Simulation summary

PBE predicts that Ruddlesden-Popper Sr2ZrO4 (I4/mmm) (+0.8% (001) biaxial strain) has a theoretical band gap of 3.2 eV.

PET-OMat-S (machine-learned potential) predicts that the manganese telluride MnTe (P63/mmc) (shear strain of +4.5% between the [11-20] and [0001] directions) (remark: doubtful: it relaxed to a cell whose proportions differ from the given one's by over 8%) has a strain energy of 3.284 meV per atom and a tangential stress of 0.999 GPa.

BLYP predicts that a sheet of Fe2STe (+4.8% uniaxial strain in its plane, at right angles to a shortest lattice vector, other dimensions held) has a density of states N(E) averaged over approximately E_F ± 0.2 eV of 0.697 states/eV per atom.

r2SCAN gives AgNiCu2Al4 intermetallic (Pmmm) a V/N of 13 A^3/atom.

PET-OMat-S (machine-learned potential) predicts that the lead zirconium oxide PbZrO3 (Cmcm) has a V/N of 14 A^3/atom. In experiments on PbZrO3 (Pbam), the volume is 14.27 Å³/atom (100 K, diffraction).

GFN1-xTB (tight binding) gives wurtzite GaAs (P63mc) an arithmetic mean of the Voigt and Reuss shear moduli of 30.18 GPa, an isotropic Young's modulus in the Voigt–Reuss–Hill (VRH) scheme of 76.75 GPa, a relative energy vs. the sphalerite-type polymorph of 4.43 meV per atom, an isotropic Poisson ratio (VRH) of 0.272, a H_V (empirical estimate) of 4.557 GPa and a longitudinal acoustic velocity (polycrystalline average) of 4.391 km/s. When GaAs (F-43m) is measured, the Young's modulus is 116 GPa, the microindentation hardness is 721 kgf/mm² and the longitudinal speed of sound is 5.24 km/s. When GaAs (phase not stated) is measured, the shear modulus is 46.6 GPa (isotropic average). When GaAs (sphalerite, F-43m) is measured, the Poisson's ratio is 0.29.

r2SCAN predicts that HT-clinoenstatite MgSiO3 (-3% (001) biaxial strain) has a longest Mg–X distance (X = first-shell neighbor) of 2.285 Å and a strain along the (001) plane normal of 2.337 %.

PBE predicts that Sr2Cl2BrI (R3m) (+1.2% (0001) biaxial strain) has a theoretical band gap of 4.3 eV.

PBE predicts that gamma''-FeN (+2.4% biaxial strain parallel to (001), zero out-of-plane strain) (remark: without LO-TO splitting) has a highest Γ-point phonon frequency of 579 cm⁻¹.

r2SCAN gives Ta5NbC2N4 (Cm) a min. Ta–1NN distance of 2.047 Å and a longest Ta–X distance (X = first-shell neighbor) of 2.200 Å.

PBE gives Fe2RuPd intermetallic (Pmmm) a V/N of 13 A^3/atom.

PBE+D3(BJ) predicts that the niobium tungsten molybdenum sulfide NbWMo2S8 (P3m1) ([1-100] axis strained uniaxially by +0.75%) has an average transverse strain of -0.138 %.

HSE03 gives the hafnium tungsten oxide HfWO5 (Pmn21) (in the TiWO5 lattice) a theoretical band gap of 2.0 eV.

LDA predicts that AgZr2 intermetallic (I4/mmm) (remark: without LO-TO splitting) has a highest Γ-point phonon frequency of 204 cm⁻¹.

rev-vdW-DF2 gives Sn4C3Ge (P3m1) a density of states N(E) averaged over approximately E_F ± 0.2 eV of 0.244 states/eV per atom.

CHGNet 0.3.0+D3(BJ) (machine-learned potential) gives 2H beta-GaSe (+1.2% (0001) biaxial strain) a strain energy of 1.510 meV per atom and an average in-plane stress (tensile positive) of 1.007 GPa.

r2SCAN predicts that a 2D sheet of In2TeSe has an electron effective mass m* of 0.19 m0.

r2SCAN+D3(BJ) predicts that Na2CaH2Cl2 (P4/mmm) has an electron effective mass m* of 0.63 m0.

revPBE predicts that Sr4As2O (I4/mmm) has a V/N of 29 A^3/atom.

B3LYP predicts that orthorhombic ZnGeN2 (Pna21) (-1.5% biaxial strain in the (100) plane) has a theoretical band gap of 3.5 eV. In experiments on unstrained ZnGeN2 (Pna21), the band gap is 3.2 eV.

MACE-MPA-0 (machine-learned potential) predicts that TiMo3N4 (P2/m) has an arithmetic mean of the Voigt and Reuss shear moduli of 169.5 GPa and an isotropic Young's modulus in the Voigt–Reuss–Hill (VRH) scheme of 441.5 GPa.

PBE gives a 2D sheet of lead zinc telluride PbZnTe2 (biaxial in-plane strain ε = -0.5%) a strain energy of 0.441 meV per atom and a mean in-plane stress (σ_xx + σ_yy)/2 (negative in compression) of -0.301 N/m.

PBEsol gives the tantalum vanadium tungsten nitride TaVWN3 (Amm2) ([001] axis strained uniaxially by -2.4%) a density of states N(E) averaged over approximately E_F ± 0.2 eV of 0.390 states/eV per atom, a strain energy of 10.71 meV per atom and a uniaxial stress σ (positive in tension) of -14.80 GPa.

WC predicts that CuPt-ordered InGaSb2 (R3m) (-2% biaxial strain in the (11-20) plane) has a density of states N(E) averaged over approximately E_F ± 0.2 eV of 0.024 states/eV per atom.

PBEsol gives nickeline (NiAs) (P63/mmc) (-1% biaxial strain in the (10-10) plane) a density of states N(E) averaged over approximately E_F ± 0.2 eV of 0.569 states/eV per atom, a mean Fermi velocity ⟨v_F⟩ of 5.381 10⁵ m/s, a strain energy of 1.475 meV per atom and an average in-plane stress (tensile positive) of -1.777 GPa.

PBE gives the manganese gallium aluminum boride Mn4GaAlB4 (C2/m) (+0.5% (010) biaxial strain) a longest Ga–X distance (X = first-shell neighbor) of 2.910 Å and a strain along the (010) plane normal of -0.298 %.

SevenNet-0 (machine-learned potential) predicts that Sn2GeSiO8 (Cmm2) ([001] axis strained uniaxially by -1.5%) has a strain energy of 2.565 meV per atom and a uniaxial stress σ (positive in tension) of -5.194 GPa.

r2SCAN predicts that AgNi intermetallic (P4/mmm) ([001] axis strained uniaxially by +1.2%) has a net spin moment of 0.2 μB per atom.

PBE+D3(BJ) gives GeSiO4 (Cmmm) a theoretical band gap of 3.0 eV.

PBEsol gives the magnesium yttrium lutetium oxide MgYLuO4 (I4mm) a V/N of 11 A^3/atom.

PBEsol gives Zn3S2Se (I-4m2) an electron effective mass m* of 0.14 m0.

PBEsol predicts that Ga6Se7 (P21/m) (+0.5% biaxial strain in the (001) plane) has a cell parameter a of 8.828 Å, a b-axis length of 3.844 Å, a unit-cell parameter c of 16.52 Å, a D_calc of 5.842 g/cm3, a nearest-neighbor distance averaged over all atoms of 2.546 Å and a min. Se–1NN distance of 2.475 Å.